Formula  Symmetry  System  Method  Remark  Highest optical phonon frequency at Γ [1/cm]  experimental value
trigonal NaCu3SSe  P3m1  -  PET-OMAD-S (machine-learned potential)  without LO-TO splitting  414  -
hexagonal VRuNi  P-6m2  -  HISS  without LO-TO splitting  292  -
rhombohedral Sn3S3Se2Te  R3  -  rVV10  without LO-TO splitting  274  -
ZrMoRu  I4mm  -  PET-OMat-S (machine-learned potential)  without LO-TO splitting  218  -
trigonal Ag2RhO2F  P-3m1  -  GGA-PBEsol  without LO-TO splitting  486  -
orthorhombic magnesium orthosilicate (Mg2SiO4)  Fddd  -  GGA-PBEsol  without LO-TO splitting  967  Mg2SiO4 (Fd-3m): highest zone-centre phonon = 834 cm⁻¹ (Raman)
orthorhombic CdZn5O6  C222  -  GGA-PBEsol  without LO-TO splitting  524  -
CuAl2-type iron digermanide  -  under uniaxial strain of -0.8% in the [001] direction  PET-OMat-S (machine-learned potential)  without LO-TO splitting  296  -
tetragonal Ta4W3  I4/mmm  -  GGA-PBEsol  without LO-TO splitting  190  -
rhombohedral Ti3C  R-3c  with the lattice vectors of Ti3O  GGA-PBEsol  without LO-TO splitting  676  -
cubic MgHfAgZn  F-43m  -  HSE  without LO-TO splitting  242  -
monoclinic Al4N3P  Cm  -  PET-OMAD-S (machine-learned potential)  without LO-TO splitting  641  -
trigonal InAlWO6  P-31c  biaxially strained by +3% in the (0001) plane  GGA-PBEsol  without LO-TO splitting  779  -
Ba4O3F2  C2/m  -  GGA-PBEsol  without LO-TO splitting  365  -
tetragonal CaCo2P2  I4/mmm  -  r²SCAN  without LO-TO splitting  369  -
tetragonal CsRb3Se2  P-4m2  -  SevenNet-l3i5 (machine-learned potential)  without LO-TO splitting  99  -